Simulation summary

| Formula | Symmetry | Case | Theory | Result | experiment |
|---|---|---|---|---|---|
| VMo3N4 | P-6m2 | - | HISS | near-Fermi-level density of states (DOS, window half-width ≈ 0.2 eV) 0.265 states/eV per atom | - |
| PtSi (platinum silicide) | Cmcm | - | DFT (r2SCAN) | near-Fermi-level density of states (DOS, window half-width ≈ 0.2 eV) 0.293 states/eV per atom; mean Fermi velocity ⟨vF⟩ 5.527 10⁵ m/s; free-carrier plasma energy averaged over all directions 4.202 eV; ρ0λ averaged over transport directions 20.68 10⁻¹⁶ Ω m² | PtSi (Pnma): plasma energy = 3.69 eV (film, IR ellipsometry) |
| AlGe | Cmc21 | - | DFT (r2SCAN) | near-Fermi-level density of states (DOS, window half-width ≈ 0.2 eV) 0.146 states/eV per atom; free-carrier plasma energy averaged over all directions 5.398 eV; ρ0λ averaged over transport directions 25.31 10⁻¹⁶ Ω m²; mean Fermi velocity ⟨vF⟩ 10.97 10⁵ m/s | - |
| Ti2TaAl3 | Cmmm | - | MS2 | near-Fermi-level density of states (DOS, window half-width ≈ 0.2 eV) 0.635 states/eV per atom | - |
| SrPtAs | P-6m2 | - | DFT (r2SCAN) | near-Fermi-level density of states (DOS, window half-width ≈ 0.2 eV) 0.458 states/eV per atom; mean Fermi velocity ⟨vF⟩ 6.348 10⁵ m/s; free-carrier plasma energy averaged over all directions 4.867 eV; ħω_p,ab 5.777 eV; bare c-axis plasma frequency ωp,c 2.078 eV; ρ0λ averaged over transport directions 15.22 10⁻¹⁶ Ω m² | - |
| NiAs-type AuSn | - | - | DFT (r2SCAN) | near-Fermi-level density of states (DOS, window half-width ≈ 0.2 eV) 0.310 states/eV per atom; mean Fermi velocity ⟨vF⟩ 11.87 10⁵ m/s; free-carrier plasma energy averaged over all directions 7.477 eV; ħω_p,ab 7.684 eV; bare c-axis plasma frequency ωp,c 7.044 eV; ρ0λ averaged over transport directions 11.00 10⁻¹⁶ Ω m² | - |
| La2Sc2Ge2N | I4/mmm | - | DFT (LDA) | near-Fermi-level density of states (DOS, window half-width ≈ 0.2 eV) 0.820 states/eV per atom | - |
| Ag (silver) | Fm-3m | uniaxial strain ε = +1.6% along [111] | hybrid DFT (HSE06) | near-Fermi-level density of states (DOS, window half-width ≈ 0.2 eV) 0.234 states/eV per atom; mean Fermi velocity ⟨vF⟩ 16.18 10⁵ m/s | - |
| Ti4GaC2P | P-6m2 | - | OFR2 | near-Fermi-level density of states (DOS, window half-width ≈ 0.2 eV) 0.496 states/eV per atom | - |
| ordered Ta0.125Nb0.875 | P4/mmm | fixed TaW7 cell | SCAN | near-Fermi-level density of states (DOS, window half-width ≈ 0.2 eV) 1.298 states/eV per atom | - |
| Fe3Si (triiron silicide) | Fm-3m | uniaxially strained by -3.6% along [110], zero transverse strain | DFT-PBEsol | near-Fermi-level density of states (DOS, window half-width ≈ 0.2 eV) 0.994 states/eV per atom; mean Fermi velocity ⟨vF⟩ 1.707 10⁵ m/s; degree of spin polarisation around EF 35.07 %; highest spin moment of any atom 2.408 Bohr magnetons; σ (uniaxial, tension positive) -16.68 GPa | unstrained Fe3Si (D03, Fm-3m): ordered moment = 2.3 μB (for Fe, B site, approximate, neutron diffraction) |
| Co3Pt | Pm-3m | - | DFT-PBEsol | near-Fermi-level density of states (DOS, window half-width ≈ 0.2 eV) 1.197 states/eV per atom; mean Fermi velocity ⟨vF⟩ 3.318 10⁵ m/s; degree of spin polarisation around EF -64.70 %; Hill shear modulus 113.4 GPa; Young's modulus E in the Hill approximation 293.3 GPa; elastic stiffness constant C11 322.7 GPa | - |